Calculated properties

| crystal | symmetry | case | functional | remark | result | experimental value |
|---|---|---|---|---|---|---|
| wurtzite indium monoantimonide | P63mc | - | LDA | - | volume per atom 33.7 A^3/atom | InSb (F-43m): volume 33.85 Å³/atom (diffraction) |
| TiYAl2O6 | I-42m | - | PBEsol+U | - | directionally averaged hole effective mass (harmonic mean) 1.938 mₑ; maximum site-projected spin moment 0.928 μ_B | - |
| CuAu-ordered Ga2AsSb | P-4m2 | +2.4% biaxial strain in the (001) plane, other dimensions held | r2SCAN+SOC | - | theoretical E_gap 0.00 eV | unstrained GaAs0.5Sb0.5 (alloy, F-43m): band gap 0.81 eV |
| Al6SiGe | P-6m2 | - | PBE+D3(BJ) | doubtful: the k-mesh, or the interpolation on it, may be too coarse | DOS within ~0.2 eV of EF 0.459 states/eV per atom | - |
| Rb2PbSeSO6 | R-3m | on the lattice of Rb2CdSeSO6 | GGA-PBE | doubtful | directionally averaged hole effective mass (harmonic mean) 4.901 mₑ | - |
| Sr2TaO2S2 | Imm2 | - | GGA-PBE | - | formation energy from the elements -2.14 eV atom⁻¹ | - |
| S (elemental sulfur) | C2/m | at 4.5 GPa | PET-OMat-S (machine-learned potential) | - | enthalpy difference with respect to the P3221 structure 333.6 meV/atom | - |
| NbRu3O8 | Cmmm | - | GFN1-xTB (tight binding) | - | lowest zone-center optical phonon frequency (negative if imaginary) -118.3 1/cm | - |
| Ge3Si | P3m1 | +0.75% biaxial strain in the (0001) plane | LDA | without LO-TO splitting | highest-frequency Γ mode without LO–TO splitting 403 1/cm | - |
| InGaP2 | Cm | - | PBE+D3 | - | theoretical smallest direct gap 0.989 eV | InGaP2 (alloy, F-43m): band gap 1.9 eV (295 K) |
| CaAl2 | I4/mmm | on the lattice of CaCd2 | GGA-PBE | - | ⟨vF⟩ 8.450 10⁵ m/s | - |
| α-zirconium | P63/mmc | - | r²SCAN | - | volume per atom 23.5 A^3/atom | volume 23.28 Å³/atom (diffraction) |